How well do first-principles methods describe Li2Pd (P6/mmm)?

### Volume
| source | value | notes |
|---|---|---|
| r2SCAN meta-GGA | 13.82 Å³/atom | calculated |
| PET-MAD-S 1.6 (machine-learned potential) | 13.64 Å³/atom | calculated |
| r2SCAN+rVV10 | 13.65 Å³/atom | calculated |
| PET-OMat-S (machine-learned potential) | 14.03 Å³/atom | calculated |
| DFT (PBEsol) | 13.52 Å³/atom | calculated |
| DFT (PBE) | 14.12 Å³/atom | calculated |
| expt. | 14.02 Å³/atom | diffraction |
| expt. | 14.09 Å³/atom | diffraction |

### Lattice constant a
| source | value | notes |
|---|---|---|
| DFT (PBEsol) | 4.184 Å | calculated |
| expt. | 4.231 Å | powder X-ray diffraction |
| expt. | 4.227 Å | diffraction |
| expt. | 4.222 Å | diffraction |

### Lattice constant c
| source | value | notes |
|---|---|---|
| DFT (PBEsol) | 2.674 Å | calculated |
| expt. | 2.724 Å | diffraction |